We ran DFT-PBEsol on zincite (ZnO) and found that its lowest optical phonon at the zone centre (negative if imaginary) is 87.53 cm⁻¹. When rock-salt PbSe [Fm-3m] (at 6 GPa) is calculated with GFN1-xTB (tight binding), the volume is 24.6 Å³ per atom. When PbSe (Fm-3m) at ambient pressure is measured, the volume is 28.45 Å³/atom (120 K, diffraction). When ceria (CeO2) [Fm-3m] (+1.5% biaxial strain in the (001) plane) is calculated with MS2 (remark: doubtful), the mean electron effective mass is 3.31 electron masses. We ran DFT-PBEsol on B2 MoW [Pm-3m] and found that its density of states within about 0.2 eV of the Fermi level is 0.518 states/eV per atom, its mean Fermi velocity is 6.434 10⁵ m/s, its Drude plasma energy (mean over directions) is 7.681 eV and its resistivity times mean free path, ρλ (mean over directions) is 6.961 10⁻¹⁶ Ω m². We ran HSE06+D3(BJ) on zinc-blende GaP [F-43m] and found that its computed band gap is 2.25 eV. When GaP (F-43m) is measured, the band gap is 2.26 eV (300 K). We ran DFT-r2SCAN on WTa2N3 [P-6m2] and found that its density is 15.39 g/cm³, its mean distance to the nearest neighbour is 2.207 Å, its lattice constant a is 2.917 Å, its lattice constant c is 8.609 Å and its mean distance from the W site to its 6 nearest neighbours is 2.193 Å. When NiAs-type IrSn [P63/mmc] is calculated with DFT-PBEsol, the volume is 19.2 Å³ per atom. Measurements on it find a volume of 19.05 Å³/atom (diffraction). When ZrHf2C2N [P-3m1] (on the lattice of Hf2TaC2N) is calculated with DFT-PBE, the density of states within about 0.2 eV of the Fermi level is 0.163 states/eV per atom. When antiperovskite MgCNi3 (-2.4% biaxial strain in the (001) plane) is calculated with DFT-PBEsol, the density of states within about 0.2 eV of the Fermi level is 0.833 states/eV per atom, the Drude plasma energy (mean over directions) is 3.457 eV, the Drude plasma energy (in the basal plane) is 3.467 eV, the Drude plasma energy (along c) is 3.436 eV, the resistivity times mean free path, ρλ (mean over directions) is 10.63 10⁻¹⁶ Ω m² and the resistivity times mean free path, ρλ (in the basal plane) is 10.78 10⁻¹⁶ Ω m². Measurements on unstrained MgCNi3 (Pm-3m) find a plasma energy of 2.11 eV (polycrystal, 300 K, Drude-Lorentz fit to infrared conductivity). We ran GLLB-SC on defect chalcopyrite CdIn2Se4 [I-4] and found that its computed smallest direct gap is 1.877 eV. Experimentally, CdIn2Se4 (I-4) has a smallest direct gap of 1.49 eV (β, absorption edge). When GeSiC2 [R3m] (+1% biaxial strain in the (0001) plane) is calculated with DFT-PBEsol, the strain normal to the (0001) plane is -0.177 %. We ran DFT-r2SCAN on ScAgO2 [P63/mmc] and found that its mean electron effective mass is 0.59 electron masses. When CrV3 [Fm-3m] is calculated with DFT-PBEsol, the volume is 12.4 Å³ per atom. We ran DFT-r2SCAN on B2 CaCd [Pm-3m] and found that its volume is 27.8 Å³ per atom. When GaAlBa [P-6m2] is calculated with DFT-PBE, the elastic Debye temperature is 252.9 K. When HgCd2S3 [I-4m2] is calculated with PBEsol+D3, the computed smallest direct gap is 0.661 eV. When TaHfC2 [P4/mmm] (1 + 1 superlattice) is calculated with DFT-PBEsol, the elastic Debye temperature is 584.3 K. We ran PET-OMAD-S (machine-learned potential) on Al3Ti [Fmmm] and found that its shear modulus (Hill average) is 82.62 GPa, its Young's modulus (Hill average) is 194.5 GPa, its elastic constant C11 is 186.5 GPa, its elastic constant C12 is 79.38 GPa, its elastic constant C13 is 42.48 GPa and its elastic constant C33 is 202.2 GPa. In experiments on Al3Ti (tI8, I4/mmm), the shear modulus is 93 GPa (polycrystal, average of single-crystal constants). In experiments on Al3Ti (I4/mmm), the Young's modulus is 220 GPa (nanoindentation). When Mg4Se3S [Pm-3m] is calculated with DFT-r2SCAN, the volume is 19.7 Å³ per atom. We ran DFT-PBEsol on wurtzite BP and found that its volume is 11.5 Å³ per atom. When BP (F-43m) is measured, the volume is 11.68 Å³/atom (diffraction). We ran DFT-PBEsol on tetragonal TiH2 (at 12 GPa) and found that its change in volume is -6.819 %. When GaLiSe2 [I-42d] is calculated with DFT (LDA) (remark: without LO-TO splitting), the highest zone-center phonon frequency is 364 cm⁻¹. When W3Ta [Cmmm] is calculated with PET-MAD-S 1.6 (machine-learned potential), the shear modulus (Hill average) is 101.6 GPa, the Young's modulus (Hill average) is 262.4 GPa, the Poisson's ratio (Hill average) is 0.291, the longitudinal speed of sound in a polycrystal is 4.313 km/s, the transverse speed of sound in a polycrystal is 2.340 km/s and the elastic Debye temperature is 306.0 K. When rock-salt BaS [Fm-3m] (at 3 GPa) is calculated with PBEsol0, the computed band gap is 3.58 eV. Measurements on BaS (NaCl type, Fm-3m) at ambient pressure find a band gap of 3.81 eV (single crystal, 2 K, indirect, X conduction band to Γ valence band). When antifluorite Li2Se [Fm-3m] is calculated with DFT-PBEsol, the volume is 17.8 Å³ per atom. As measured, it has a volume of 18.05 Å³/atom (diffraction). When rock-salt LaTe [Fm-3m] is calculated with DFT-r2SCAN, the formation energy is -1.84 eV per atom. When it is measured, the formation enthalpy is -279.2 kJ/mol (298 K, Knudsen effusion mass spectrometry). When CsCl-type CuY is calculated with DFT (LDA), the formation energy is -0.24 eV per atom. Experiment gives it a formation enthalpy of -39 kJ/mol. When Al3P2Sb [P3m1] (on the lattice of Al3P2As) is calculated with DFT-PBEsol, the density of states within about 0.2 eV of the Fermi level is 0.079 states/eV per atom. When ZnCdO2 [P-4m2] is calculated with DFT-PBEsol (remark: without LO-TO splitting), the highest zone-center phonon frequency is 503 cm⁻¹. When Al3Cu2 [P-3m1] (+2% biaxial strain in the (0001) plane) is calculated with EAM (force field), the energy relative to the unstrained cell is 14.42 meV/atom and the mean in-plane stress, positive in tension is 8.220 GPa. When BaGe [Cmcm] is calculated with PBE+D3, the volume is 32.5 Å³ per atom. Experimentally, it has a volume of 32.45 Å³/atom (diffraction). When AlInN2 [P3m1] is calculated with DFT-PBE, the computed band gap is 0.88 eV. When Al0.5In0.5N (alloy, wurtzite, P63mc) is measured, the optical gap is 2.56 eV (film, sputtered on sapphire, degenerate n-type 10^20-10^21 cm-3, Burstein-Moss shifted).